| formula | space group | case | theory | remark | average volume per atom [Å³/atom] | measured |
|---|---|---|---|---|---|---|
| Pd3In4 | I4/mmm | - | DFT (PBEsol) | - | 18.4 | - |
| WMoO6 | C2/m | - | DFT (PBE) | - | 13.7 | - |
| WNi3GeSi3 | Pm | - | MACE-MPA-0 (machine-learned potential) | doubtful: it relaxed to a cell whose proportions differ from the given one's by over 8% | 13.3 | - |
| LuY2O4Cl | P4/mmm | pressure: 6 GPa | DFT (PBE) | - | 15.3 | - |
| Mg2Hg3Te5 | Imm2 | - | DFT (PBEsol) | - | 34.1 | - |
| HfVRe | Imma | - | PET-OMAD-S (machine-learned potential) | - | 16.3 | - |
| CaTl2Sn | P4/mmm | - | AM05 | - | 27.3 | - |
| Cd3ZnF8 | Cmmm | - | SevenNet-l3i5 (machine-learned potential) | - | 15.0 | - |
| bct Sn | I4/mmm | - | rVV10 | - | 28.8 | volume 29.51 Å³/atom (diffraction) |
| tetragonal CsO2 | - | pressure: 0.5 GPa | DFT (PBEsol) | - | 21.6 | CsO2 (I4/mmm) at ambient pressure: volume 24.55 Å³/atom (diffraction) |
| double perovskite Cs2AgInBr6 | Fm-3m | - | PBE+D3(BJ) | - | 33.9 | - |
| Ta3VO10 | Pm | +3.6% biaxial strain parallel to (001) | PET-OMat-S (machine-learned potential) | - | 14.4 | - |
| NbFeP | F-43m | - | DFT (r2SCAN) | - | 14.1 | - |
| Ti2CN | P4/mmm | - | DFT (r2SCAN) | - | 9.8 | - |
| GeSiO4 | P21 | - | DFT (PBEsol) | - | 15.6 | - |
| CdSb | P63/mmc | - | DFT (PBE) | - | 27.9 | CdSb (Pbca): volume 28.46 Å³/atom (diffraction) |
| MgScS2I | I-4m2 | -0.75% biaxial strain parallel to (001) | DFT (PBEsol) | - | 26.0 | - |
| TaNb2WC2 | P3m1 | P3m1 ordering, 20% unlike pairs | PET-OMAD-S (machine-learned potential) | - | 13.4 | - |
| HfTiGe2 | P21/m | - | SevenNet-l3i5 (machine-learned potential) | - | 17.4 | - |
| HfMoCN | P-6 | - | DFT (PBEsol) | - | 11.7 | - |
| C | Fd-3m | -1.5% biaxial strain in the (111) plane | non-SCC DFTB (tight binding) | - | 5.5 | unstrained C (Fd-3m): volume 5.67 Å³/atom (323 K, diffraction) |
| YCd2Si2 | P-3m1 | - | DFT (PBEsol) | - | 21.6 | - |
| w-AlN | - | - | PET-MAD-S 1.6+D3(BJ) (machine-learned potential) | - | 10.3 | volume 10.43 Å³/atom (diffraction) |
| Fe4GeSi3 | R3 | - | PET-OMat-S (machine-learned potential) | - | 11.4 | - |
| Ca2BiNbO6 | P4/mmm | - | DFT (PBE) | - | 15.1 | - |
| Cu2InAlTe4 | I-4 | - | BLYP+D3 | - | 29.4 | - |
| HfZrO4 | I-4m2 | - | SevenNet-l3i5 (machine-learned potential) | - | 14.5 | - |
| WMo2N3 | P-3m1 | -1% uniaxial deformation along [1-100] | DFT (PBEsol) | - | 9.8 | - |
| InAlN2 | P3m1 | +0.5% uniaxial strain along [0001] | DFT (PBE) | - | 13.4 | - |
| Bi2AlFeO6 | R3 | +3% uniaxial strain along [0001] | DFT (PBEsol) | not the ground state | 12.0 | - |
| HgZnS2 | P63mc | +0.8% uniaxial deformation along [11-20] | WC | - | 22.6 | - |
| RuO4 | P-43n | at 2 GPa | r²SCAN+D3(BJ) | - | 13.3 | - |